When fluorite-type platinum dialuminide is calculated with PBE, the atomic volume is 17.5 Å^3/atom. Measurements on PtAl2 (Fm-3m) find a volume of 17.20 Å³/atom (diffraction).

When Ge₂ZrHfO₆ (No. 123) is calculated with SevenNet-0 (machine-learned potential) (remark: without LO-TO splitting), the highest-frequency Γ mode without LO–TO splitting is 803 cm-1.

When strontium nickel tungstate (Sr₂NiWO₆) (No. 87) is calculated with PBE0 (remark: not the ground state), the calculated E_gap is 4.68 eV. Experiment gives it a band gap of 3.17 eV (powder, diffuse reflectance).

When ruthenium tetroxide (RuO₄) (No. 15) (-1.5% (100) biaxial strain) is calculated with rev-vdW-DF2, the electron effective mass m* is 2.40 m_0.

We ran PBEsol on InSc₂AlN₄ (No. 115) (-0.75% (001) biaxial strain) and found that its atomic volume is 13.5 Å^3/atom.

We ran PET-OMAD-S+D3(BJ) (machine-learned potential) on Sc₅Al₂N₇ (No. 166) and found that its shear modulus (VRH average) is 160.2 GPa, its VRH Young's modulus is 389.0 GPa, its elastic stiffness c11 is 449.5 GPa, its elastic stiffness c12 is 119.3 GPa, its elastic stiffness c13 is 111.7 GPa and its elastic stiffness c33 is 460.2 GPa.

We ran LAK on GaAl₂N₃ (No. 21) (at p = 7.5 GPa) and found that its calculated E_gap is 4.39 eV. As measured, GaAl2N3 (alloy, P63mc) has a band gap of 4.87 eV (film, optical transmittance and reflectance).

We ran LDA on ZrTa (No. 123) and found that its E_form is 0.20 eV per atom.

When ZrNbFe₂ (No. 38) is calculated with PBEsol, the average DOS within approximately ±0.2 eV of the Fermi level is 1.251 states/eV per atom and the Fermi-surface average of vF is 2.355 10⁵ m/s.

When YIn₂N₃ (No. 164) is calculated with r2SCAN+rVV10, the atomic volume is 13.2 Å^3/atom.

When NbWS₃Se (No. 156) is calculated with PBE, the calculated E_gap is 0.00 eV.

When 6H-silicon carbide (No. 186) (+3% (0001) biaxial strain) is calculated with WC, the harmonic average of the effective mass of holes over crystal directions is 0.513 m_0. Experiment gives SiC (6H, P63mc) a hole mass of 1 m_e (p-type, Hall measurements).

When Sn₂GeSi (No. 160) (at p = 0.5 GPa) is calculated with PBEsol (remark: without LO-TO splitting), the highest-frequency Γ mode without LO–TO splitting is 368 cm-1.

We ran WC on Si₂COS (No. 9) (under uniaxial strain of -1.6% in the [010] direction) (remark: doubtful) and found that its electron effective mass m* is 0.61 m_0.

We ran r2SCAN on germanium telluride (GeTe) (No. 186) (remark: doubtful: it includes the strain energy of another functional's geometry) and found that its energy relative to the rock-salt phase is 121.9 meV/atom.

When PbSi₆C₄Ge₃ (No. 160) is calculated with PBE, the average DOS within approximately ±0.4 eV of the Fermi level is 0.248 states/eV per atom.

We ran GFN1-xTB (tight binding) on Ga₃AlN₄ (No. 156) (under uniaxial strain of +1.6% in the [0001] direction) and found that its strain energy is 1.774 meV/atom and its uniaxial stress (tension positive) is 2.739 GPa.

When In₅AlP₆ (No. 8) (under uniaxial strain of +3% in the [001] direction) is calculated with r2SCAN, the atomic volume is 25.0 Å^3/atom.

We ran r2SCAN on Si4CSn3 (Pm) (+2% uniaxial strain along [010]) and found that its average DOS within approximately ±0.2 eV of the Fermi level is 0.147 states/eV per atom, its strain energy is 2.883 meV/atom and its uniaxial stress (tension positive) is 1.834 GPa.

We ran vdW-DF-C09 on TaMo2ReS8 (Pmm2) and found that its calculated E_gap is 0.61 eV.

We ran PBEsol on a 2D sheet of ScFeCl₆ (in-plane strain: +2%, biaxial) (remark: doubtful) and found that its calculated E_gap is 0.70 eV.

When Sc₂TiSiO₇ (No. 8) is calculated with rigid-ion Morse (force field), the atomic volume is 12.5 Å^3/atom.

When InV₄AlO₈ (No. 12) is calculated with PBE+U, the a is 10.59 Å, the b-axis lattice constant is 6.035 Å, the lattice parameter c is 10.68 Å and the angle between the a and c axes of the conventional cell is 110.6 degrees.

When Ruddlesden-Popper strontium orthostannate (No. 139) ((110) biaxial strain, ε∥ = +1.6%, ε⊥ = 0) is calculated with r2SCAN, the calculated minimum direct band gap is 3.604 eV. In experiments on unstrained Sr2SnO4 (Cmce), the optical gap is 4.6 eV (roughly, at an unstated temperature, by optical absorption).